DFT results

LiC2N3 (space group Cmcm, No. 63) / HSE06+D3(BJ) / calculated band gap: 5.3 eV
CoPd4Ni2Cu (space group P4mm, No. 99), -1% biaxial strain parallel to (001) / DFT-HSE06 (remark: doubtful: it relaxed to a cell whose proportions differ from the given one's by over 8%) / calculated band gap: 0.0 eV
WRhNi2 (space group I4/mmm), -1.5% biaxial strain in the (100) plane / DFT-r2SCAN / calculated band gap: 0.0 eV
CoSi2 (space group Pnnm, No. 58) / DFT-HSE06 / calculated band gap: 0.0 eV
CaPt2GaSn (space group P4/nmm, No. 129) / SOGGA / calculated band gap: 0.0 eV
V4CuNi3 (space group Fmm2, No. 42), +1.5% biaxial strain parallel to (001) / DFT (LDA) / calculated band gap: 0.0 eV
Na2ScH5 (space group P4/mmm, No. 123) / DFT (LDA) / calculated band gap: 0.9 eV
Hf4ZrS8Te2 (space group C2/m, No. 12), external pressure of 0.5 GPa / HSE06+D3(BJ) / calculated band gap: 0.4 eV
Sc3VCo4 (space group P4/mmm) / DFT-r2SCAN / calculated band gap: 0.0 eV
Pd5GeP (space group P4/mmm, No. 123), in the unit cell of Pd5SnP / DFT-PBEsol / calculated band gap: 0.0 eV
W3CrMn8 (space group P3m1) / DFT-PBEsol / calculated band gap: 0.0 eV
Hf5Cd3 (space group P4/mmm, No. 123) / DFT (LDA) / calculated band gap: 0.0 eV
In6S7 (space group P21/m, No. 11), -0.75% biaxial strain parallel to (001) / BLYP / calculated band gap: 0.3 eV [experimental value: unstrained In6S7 (P21/m): band gap 0.64 eV (single crystal, electrical conductivity and Hall coefficient against temperature)]
Zr3Te (space group I-4, No. 82) / DFT-PBEsol / calculated band gap: 0.0 eV
MnFe5Al6 (space group P4/mmm, No. 123), +1.12% shear deformation between [110] and [001] / DFT-PBEsol / calculated band gap: 0.0 eV
CoCuAl6 (space group P-6m2) / LAK / calculated band gap: 0.0 eV